Within PBE, Mg4SSeTe2 [P3m1] is found to have a lowest Γ-point phonon frequency excluding acoustic modes (imaginary reported as negative) of 31.67 1/cm, a mean high-frequency relative permittivity of 5.040 and a directionally averaged long-wavelength refractive index of 2.245.
Within LDA, Au₃Cu₃Sn₅Bi [P3m1] (+1.6% (0001) biaxial strain) is found to have a DOS within ~0.4 eV of EF of 0.370 states/eV per atom.
Within CHGNet 0.3.0 (machine-learned potential), TiNbGe₄ [F222] (-1.5% (001) biaxial strain) is found to have a strain energy of 5.795 meV per atom and a half-trace of the in-plane stress tensor (compression negative) of -3.601 GPa.
Within HSE06@PBE, ZrSSe [P3m1] is found to have a calculated band gap of 1.0 eV. In experiments on ZrSSe (alloy, P-3m1), the band gap is 1.32 eV (optical absorption).
Within r²SCAN+D4, bismuth sulfide (Bi₂S₃) [R-3m] (-1.5% (0001) biaxial strain) is found to have an average volume per atom of 26 A^3/atom. In experiments on unstrained Bi2S3 (Pnma), the volume is 25.35 Å³/atom (diffraction).
barium indium niobate (Ba₂InNbO₆) [P4/mmm] (+2% (001) biaxial strain) was studied in SevenNet-l3i5 (machine-learned potential), where its strain energy equals 10.03 meV per atom and its half-trace of the in-plane stress tensor (compression negative) equals 5.181 GPa.
Within SevenNet-0 (machine-learned potential), Pb2TiZrO6 [P4/mmm] is found to have an elastic stiffness constant C44 of 65.61 GPa.
GaAl₂N₂P [P2₁] (+3% axial strain in the [100] direction) was studied in PET-OMAD-S (machine-learned potential), where its strain energy equals 7.893 meV per atom and its σ (uniaxial, tension positive) equals 6.437 GPa.
Within r2SCAN, a nanosheet of GeBiSbSe₄ (remark: doubtful) is found to have an IP of 5.8 eV.
Fe₂CoNi [P4/mmm] (-0.75% (001) biaxial strain) was studied in PET-OMat-S (machine-learned potential), where its average volume per atom equals 11 A^3/atom.
Within PBEsol, GaAl2PAs2 [P3m1] (+0.5% uniaxial strain along [0001]) is found to have a strain energy of 0.196 meV per atom and a σ (uniaxial, tension positive) of 0.669 GPa.
cubic Laves phase HfZn₂ was studied in PBEsol, where its average volume per atom equals 16 A^3/atom. Experiment gives it a volume of 16.34 Å³/atom (diffraction).
Fe₄O₅ [Cmcm] was studied in r2SCAN, where its magnetic moment equals 2.0 μ_B/atom.
Within r²SCAN+SOC, PbSnS2 [P4/mmm] (remark: doubtful: it includes the strain energy of another functional's geometry) is found to have an E − E(R-3m ordering) of 5.170 meV per atom.
TlGa₃AlAs₅ [R3m] was studied in GFN1-xTB (tight binding), where its bulk modulus B equals 50 GPa.
WTa₃Se₆Te₂ [P3m1] was studied in PBEsol (remark: doubtful), where its DOS within ~0.4 eV of EF equals 0.571 states/eV per atom.